DFT results

ZrAl [Pm-3m] by DFT (PBEsol) => cell volume per atom 18.9 Å^3/atom
Pb8S6SeTe [R-3m] by SCAN => cell volume per atom 27.5 Å^3/atom
CuAlSiSe4 [I-4] by PET-OMat-S (machine-learned potential) => cell volume per atom 23.3 Å^3/atom
AgI [Fm-3m] by DFT (PBE) => cell volume per atom 29.3 Å^3/atom [observed: AgI (P6mm): volume 34.45 Å³/atom (diffraction)]
Ba3ZrTi2O9 [Pmm2] by DFT (PBE) => cell volume per atom 14.0 Å^3/atom
Ta2NbP3 [Pmc2_1] by MACE-MPA-0 (machine-learned potential) => cell volume per atom 16.0 Å^3/atom
NbPI [P-6m2] by PBE+D3(BJ) => cell volume per atom 21.8 Å^3/atom
WMoSeTe3 [P3m1], ε_biax = -3% in the (0001) plane by rev-vdW-DF2 => cell volume per atom 23.0 Å^3/atom
SiO2 [P6_322], pressurized to 8 GPa by Tersoff (force field) => cell volume per atom 15.1 Å^3/atom [observed: SiO2 (P3121) at ambient pressure: volume 12.58 Å³/atom (diffraction)]
Ga2Al3Sb5 [Cm] by DFT (PBE) => cell volume per atom 30.2 Å^3/atom
tetragonal Mo5Si3 [I4/mcm], +1% biaxial strain in the (001) plane by DFT (PBE) => cell volume per atom 14.6 Å^3/atom [observed: unstrained Mo5Si3 (I4/mcm): volume 14.17 Å³/atom (diffraction)]
LaPbAlNbO6 [F-43m], pressurized to 10 GPa by r2SCAN meta-GGA => cell volume per atom 11.5 Å^3/atom
BaSrZr2O6 [Imm2] by DFT (PBEsol) => cell volume per atom 14.2 Å^3/atom
rock-salt YS, pressurized to 4.5 GPa by DFT (PBEsol) => cell volume per atom 19.5 Å^3/atom [observed: YS (Fm-3m) at ambient pressure: volume 20.65 Å³/atom (diffraction)]
thorutite (ThTi2O6) by r2SCAN meta-GGA => cell volume per atom 12.9 Å^3/atom [observed: volume 12.86 Å³/atom (diffraction)]
Ga5PAs4 [R3m], ε_biax = +1% in the (0001) plane by PET-OMat-S (machine-learned potential) => cell volume per atom 23.6 Å^3/atom
TiTaTe4 [P-3m1], uniaxially strained by -4.5% along [11-20] by PBE+D3(BJ) => cell volume per atom 24.6 Å^3/atom
Sr2HfZrO6 [Amm2], at 4 GPa by PET-OMat-S (machine-learned potential) => cell volume per atom 14.0 Å^3/atom
Zn3In [Pm-3m] by DFT (PBEsol) => cell volume per atom 16.9 Å^3/atom
MgCd7O8 [P3m1] by SevenNet-0 (machine-learned potential) => cell volume per atom 16.4 Å^3/atom
HfVSe4 [Pc] by MACE-MPA-0 (machine-learned potential) => cell volume per atom 21.4 Å^3/atom
NbRe3S4Se4 [P3m1] by PBE+D3(BJ) => cell volume per atom 18.1 Å^3/atom
In2SeS [P-3m1] by PBE+D3(BJ) => cell volume per atom 27.9 Å^3/atom
Sc2InGaO6 [R3], uniaxially strained by -1.5% along [1-100] by PET-OMAD-S (machine-learned potential) => cell volume per atom 11.4 Å^3/atom
PbCdS2 [I4/mcm] by DFT (PBE) => cell volume per atom 23.2 Å^3/atom
N2OCl [R-3m] by DFT-LDA => cell volume per atom 12.4 Å^3/atom
Cd3STe2 [Cm], -1.2% biaxial strain in the (001) plane by DFT (PBE) => cell volume per atom 31.9 Å^3/atom
Li3Ge2 [P4/mbm] by DFT (PBEsol) => cell volume per atom 16.5 Å^3/atom
TaMoC2 [Imm2] by DFT (PBEsol) => cell volume per atom 10.7 Å^3/atom
KHgAs3O6 [R3] by DFT (PBEsol) => cell volume per atom 19.3 Å^3/atom
WMo3S6Se2 [Cm], pressurized to 2 GPa by GFN1-xTB (tight binding) (remark: doubtful: it relaxed to a cell whose proportions differ from the given one's by over 8%) => cell volume per atom 17.4 Å^3/atom
MnCoNi6 [P4/mmm], +2% uniaxial strain along [001] by MACE-MPA-0 (machine-learned potential) => cell volume per atom 11.3 Å^3/atom